- intermetallic Ta3NbV4Al4 (Pmm2): BEEF-vdW atomic volume 15.6 Å^3/atom
- NaBa4B3N6 (Im-3m): DFT-LDA atomic volume 16.8 Å^3/atom; vs measured: volume = 17.72 Å³/atom (diffraction)
- SrLu2S4 (strontium lutetium sulfide) (Fd-3m): SOGGA atomic volume 26.3 Å^3/atom
- ordered CaAs0.5P3.5 (P1): DFT (PBEsol) atomic volume 23.0 Å^3/atom
- La6LuScO2 (Fm-3m): HSEsol atomic volume 26.4 Å^3/atom
- HfTaN (hafnium tantalum nitride) (Cmmm): DFT (PBEsol) atomic volume 14.1 Å^3/atom
- RhGe2 (Fm-3m): r2SCAN meta-GGA atomic volume 17.0 Å^3/atom
- ordered Cs0.5K0.5F (R-3m): PBEsol+D3(BJ) atomic volume 21.3 Å^3/atom
- intermetallic Ti6AgAl (P-6m2): r²SCAN+SOC atomic volume 16.8 Å^3/atom
- Ag2InSnSb2 (silver indium tin antimonide) (Cm): r2SCAN meta-GGA atomic volume 23.9 Å^3/atom
- FrCdCl3 (francium cadmium chloride) (Pm-3m): DFT (PBEsol) atomic volume 28.6 Å^3/atom
- ZrVCoSi2 (zirconium vanadium cobalt silicide) (I-4m2): SevenNet-0 (machine-learned potential) atomic volume 14.6 Å^3/atom
- Sr2BiH2 (I4/mmm): DFT (PBEsol) atomic volume 22.6 Å^3/atom
- Ta2Mo2S7Se (P3m1): rVV10 atomic volume 19.5 Å^3/atom
- ordered Mg0.5Zn0.5O (I41/amd): r2SCAN meta-GGA atomic volume 9.5 Å^3/atom
- KLiSeO4 (F-43m): DFT (PBEsol) atomic volume 18.8 Å^3/atom
- Ba2AuP (Fm-3m), +0.75% biaxial strain in the (111) plane: r2SCAN meta-GGA atomic volume 30.9 Å^3/atom
- half-Heusler TiPtGe (F-43m), +2% uniaxial strain along [111]: DFT (PBEsol) atomic volume 17.4 Å^3/atom
- MoW2N3 (molybdenum tungsten nitride) (R32): TPSS atomic volume 10.2 Å^3/atom
- Ta4MoPd (P4/mmm): EAM (force field) atomic volume 17.5 Å^3/atom
- ordered Si0.5Ge0.5 (P3m1), at 6 GPa: B3LYP atomic volume 20.7 Å^3/atom
- Ba2GaNbO6 (barium gallium niobium oxide) (Fm-3m): DFT-LDA atomic volume 12.6 Å^3/atom
- Sr2PtH4 (I4/mmm), +2% biaxial strain in the (001) plane: HSE06 hybrid DFT atomic volume 15.2 Å^3/atom
- CaTi2Au3 (P4/mmm): SevenNet-0 (machine-learned potential) atomic volume 19.5 Å^3/atom